First-principles data

Task: estimate the WC result for B2 LiHg.
Answer: theoretical band gap 0.00 eV

Q: What does r2SCAN+rVV10 give for cerussite (lead carbonate) ((001) plane strained biaxially by +2%)?
A: The volume is 13.1 Å³/atom.
When unstrained PbCO3 (Pnma) is measured, the volume is 13.50 Å³/atom (diffraction).

Task: estimate the r²SCAN result for BiGaO2Te (I4mm, tetragonal).
Answer: energy of formation -0.90 eV/atom

Task: estimate the GGA-PBEsol result for silver chromate (Cmcm, orthorhombic) (lattice fixed to that of Na2CrO4).
Answer: mean distance to the nearest neighbour 1.843 Å and mean distance from the Ag site to its first shell of neighbours 2.408 Å

Task: estimate the GGA-PBEsol result for Ge3Si3N8 (P-6, hexagonal) ((0001) plane strained biaxially by +0.5%).
Answer: mean electron mass 0.36 m_e

Q: What does r²SCAN give for InAl2N3 (Cmc21, orthorhombic) ([001] axis strained by +1.5%, remaining dimensions unchanged)?
A: The mean electron mass is 0.25 m_e.

Q: What does GGA-PBEsol give for Zn2Cd4SeTe5 (Pmm2, orthorhombic) ((010) plane strained biaxially by +2.4%)?
A: The volume is 31.9 Å³/atom.

Task: estimate the rev-vdW-DF2 result for tungstenite (tungsten disulfide) (P63/mmc, hexagonal).
Answer: density 7.631 g/cm³, mean distance to the nearest neighbour 2.416 Å, lattice constant a 3.170 Å, lattice constant c 12.40 Å and mean distance from the S site to its 3 nearest neighbours 2.416 Å
In the lab, it shows a density of 7.5 g/cm³ (tungstenite, hexagonal, 283 K) and a = 3.16, c = 12.3 Å (C7).

Task: estimate the revPBE result for a 2D slab of IrNbS4.
Answer: ionization energy 5.05 eV

Task: estimate the optB88-vdW result for beta-SrCN2 (R-3m).
Answer: hole mass (harmonic mean over directions) 0.867 m_e

Q: What does LDA give for NbWSi (P-62m) (remark: doubtful)?
A: The density of states within about 0.2 eV of the Fermi level is 0.367 states/eV per atom.

Task: estimate the GGA-PBE result for BaCuCoAs2 (F222, orthorhombic).
Answer: density of states within about 0.4 eV of the Fermi level 0.789 states/eV per atom and largest spin moment on one atom 1.058 μB